Calculated properties

Task: estimate the Stillinger-Weber (force field) result for ZnHgS2 [Pmn21] (+1.5% biaxial strain in the (001) plane).
Answer: volume 24.8 Å^3/atom

Q: What does WC give for Au2Ca2BiSb [P-4m2]?
A: The electronic density of states near the Fermi level (within about 0.4 eV) is 0.117 states/eV per atom and the ΔH_mix relative to AuCaBi (F-43m) and AuCaSb (F-43m) is 2.401 meV per atom.

Task: estimate the vdW-DF3-opt1 result for BeZnS2 [Pmc21].
Answer: formation energy per atom -1.06 eV atom⁻¹

Q: What does B1WC give for ZnO [P42/mnm, No. 136] (+1.6% [001] uniaxial strain)?
A: The calculated bandgap energy is 2.23 eV.
In experiments on unstrained ZnO (hexagonal), the band gap is 3.2 eV (300 K, direct).

Q: What does rev-vdW-DF2 give for Ba2LaPt3Sn3 [R32, No. 155] (remark: doubtful: the cell and its end members may not have kept one structure)?
A: The ΔH_mix relative to BaPtSn (P-6m2) and LaPtSn (P-6m2) is 34.09 meV per atom.

Task: estimate the PBEsol result for ordered Mg0.2Zn0.8Se0.2Te0.8 [Imm2, No. 44] (+2.4% [001] uniaxial strain).
Answer: volume 27.9 Å^3/atom

Q: What does mBEEF give for Cd6S5Se [P31m, No. 157]?
A: The hole effective mass (harmonic mean over directions) is 0.451 m_e.

Q: What does HSE06 give for TaPdAl [I4mm, No. 107]?
A: The formation energy per atom is -0.65 eV atom⁻¹.

Q: What does HSE06 give for KGaTe2 [I4/mcm, No. 140]?
A: The min. optical phonon freq. at Γ (imag. as negative) is 59.35 cm^-1.

Task: estimate the r2SCAN+rVV10 result for Nb2VZn [P4/mmm].
Answer: electronic density of states near the Fermi level (within about 0.2 eV) 0.829 states/eV per atom and mean Fermi speed 3.374 10⁵ m/s

Q: What does HSE06 give for ordered PbS0.75Te0.25 [C2/m, No. 12]?
A: The formation energy per atom is -0.52 eV atom⁻¹.

Task: estimate the r2SCAN+D3(BJ) result for TiAuCl6 [P-1, No. 2].
Answer: min. optical phonon freq. at Γ (imag. as negative) 64.84 cm^-1

Q: What does PET-OMat-S (machine-learned potential) give for ordered Ba0.5Sr0.5MgSi0.25Ge0.75 [I4mm, No. 107]?
A: The incompressibility is 35 GPa.

Q: What does PBEsol give for ordered Ba0.5Sr0.5Ni2 [Immm, No. 71]?
A: The modulus of rigidity (Hill average) is 32.53 GPa, the Hill-averaged Young's modulus is 84.37 GPa, the VRH Poisson's ratio is 0.297, the longitudinal wave velocity of the polycrystalline aggregate is 4.208 km s⁻¹, the polycrystalline transverse sound velocity is 2.262 km s⁻¹ and the θD^el is 277.0 K.

Task: estimate the r²SCAN result for GeSi3C3Sn [R3m, No. 160].
Answer: min. optical phonon freq. at Γ (imag. as negative) 84.85 cm^-1

Task: estimate the PBEsol result for CdGaAsS [R3m] (remark: without LO-TO splitting).
Answer: ω_max(Γ) 309 cm^-1

Task: estimate the PBEsol result for Mg3ZnO4 [Pm-3m] (+2% biaxial strain in the (001) plane, other dimensions held).
Answer: E(ε) − E(0) 8.170 meV per atom and direction-averaged in-plane stress σip (positive for tension) 6.941 GPa

Q: What does PBEsol+D3 give for RbLiTeF6 [P312, No. 149]?
A: The min. optical phonon freq. at Γ (imag. as negative) is -60.69 cm^-1.

Task: estimate the r²SCAN result for ZrTiNbN3 [P312, No. 149].
Answer: bulk resistivity at room temperature 50.2 micro-ohm cm

Q: What does PBEsol give for Ta2Si [I4/mcm, No. 140]?
A: The electronic density of states near the Fermi level (within about 0.2 eV) is 0.558 states/eV per atom.

Task: estimate the HSE06 result for Cs2ZrBr5I [I4mm, No. 107] (-1.6% (100) biaxial strain).
Answer: calculated Eg^dir 3.325 eV

Q: What does SevenNet-l3i5 (machine-learned potential) give for PtNi [R-3m, No. 166] ((11-20)-plane biaxial strain: +1%, cell clamped out of plane) (remark: without LO-TO splitting)?
A: The ω_max(Γ) is 249 cm^-1.

Task: estimate the r²SCAN result for C54 NbSi2 [Fddd].
Answer: volume 14.7 Å^3/atom
In experiments on NbSi2 (P6222), the volume is 14.60 Å³/atom (diffraction).

Task: estimate the PBEsol result for ScPO4 [P2/c].
Answer: volume 9.3 Å^3/atom
When ScPO4 (I41/amd) is measured, the volume is 10.43 Å³/atom (diffraction).